Calculated properties

BLYP predicts that Ga6SbBi5 (space group #8) (-4.5% uniaxial strain parallel to [010]) (remark: doubtful) has an E_strained − E_unstrained of 10.83 meV atom⁻¹.
DFT-r2SCAN predicts that LaPd2As2 (space group #139) (remark: doubtful: it includes the strain energy of another functional's geometry) has a heat of formation of -1.0 eV atom⁻¹.
DFT (LDA) predicts that 6H-CdI2 (space group #164) has a heat of formation of -1.1 eV atom⁻¹. In the lab, CdI2 (phase not stated) shows a formation enthalpy of -48.4 kcal/mol, or -0.7 eV/atom (298 K).
GFN1-xTB (tight binding) predicts that Si5C (space group #119) (+2% strain along the [001] axis, no transverse cell relaxation) has a density of states N(E) averaged over approximately EF ± 0.2 eV of 0.071 states/eV per atom, an E_strained − E_unstrained of 3.590 meV atom⁻¹ and a tension-positive uniaxial stress of 3.199 GPa.
DFT-PBEsol gives Zr3Sn (space group Fm-3m) (remark: without LO-TO splitting) a highest optical phonon frequency at Γ of 184 cm⁻¹.
DFT-r2SCAN predicts that PdCo3Ge2Si2 (space group #6) has a volume per atom of 13 Å3/atom.
optB88-vdW predicts that WMoTe4 (space group P-6m2) has an elastic stiffness constant C33 of 41.52 GPa, an elastic stiffness constant C44 of 13.31 GPa and a Poisson's ratio (Voigt–Reuss–Hill average) of 0.225.
DFT (LDA) predicts that LiAsO2 (space group #99) (remark: doubtful) has a me* of 0.57 m0.
PBE+D3(BJ) predicts that MoSeS (space group #164) (remark: without LO-TO splitting) has a highest optical phonon frequency at Γ of 441 cm⁻¹. As measured, MoSeS (Janus 2H-type monolayer, P3m1) has a highest zone-centre phonon of 444 cm⁻¹ (monolayer, 10 K, Raman).
DFT-PBE predicts that NaW7 (space group #115) (+3% biaxial strain in (110), no Poisson relaxation) (remark: doubtful) has an E_strained − E_unstrained of 41.51 meV atom⁻¹.
PET-OMAD-S (machine-learned potential) gives InGa3Al3N7 (space group #8) a heat of formation of -0.9 eV atom⁻¹.
DFT-PBEsol predicts that Y2Ni2BiSb (space group #160) (under biaxial strain of +3% in the (0001) plane) has a volume per atom of 22 Å3/atom.
r²SCAN+rVV10 predicts that hexagonal BN (remark: doubtful) has a hole effective mass mh* harmonically averaged over directions of 1.009 m0.
SevenNet-l3i5 (machine-learned potential) predicts that GaIn2AlO6 (space group #146) has a heat of formation of -2.0 eV atom⁻¹.
PET-OMat-S (machine-learned potential) gives Cd6S3Se2Te (space group #8) (+0.5% uniaxial strain parallel to [100]) an E_strained − E_unstrained of 0.096 meV atom⁻¹ and a tension-positive uniaxial stress of 0.223 GPa.
DFT (LDA) gives ε-TiO (remark: doubtful: it includes the strain energy of another functional's geometry) an energy relative to the C2/m phase of -69.61 meV atom⁻¹.
optB88-vdW predicts that HfWS2Se2 (space group #156) (pressurized to 1 GPa) has a density of states N(E) averaged over approximately EF ± 0.4 eV of 0.189 states/eV per atom.
WC predicts that hexagonal Gd2O3 (space group P-3m1) (-1% biaxial strain in the (0001) plane) has a largest on-site spin moment of 7.001 Bohr magnetons.
PET-OMat-S (machine-learned potential) predicts that B2 MnPt (space group Pm-3m) (remark: not the ground state) has a volume per atom of 15 Å3/atom. As measured, MnPt (P4/mmm) has a volume of 13.79 Å³/atom (diffraction).
MACE-MPA-0+D3(BJ) (machine-learned potential) gives ordered MgBr0.5Cl1.5 (space group #2) an energy per atom referenced to the Cm atomic arrangement of -1.908 meV atom⁻¹.
DFT-r2SCAN gives La4LuSc3O12 (space group P-1) a volume per atom of 14 Å3/atom.
DFT-PBEsol gives AuSbSSe (space group #38) (pressurized to 0.5 GPa) a unit cell dimension a of 3.807 Å, a b of 3.779 Å, a cell length c of 11.72 Å, a mass density of 8.462 g/cc, a mean nearest-neighbour distance of 2.634 Å and a d_min(Au–first shell) of 2.499 Å.
DFT-PBE predicts that InGa2AlO6 (space group Cm) (-3% uniaxial strain along [100], other dimensions held) has a me* of 0.25 m0.
rev-vdW-DF2 predicts that ZrTiS2Se2 (space group #164) has a computed Eg of 0.0 eV.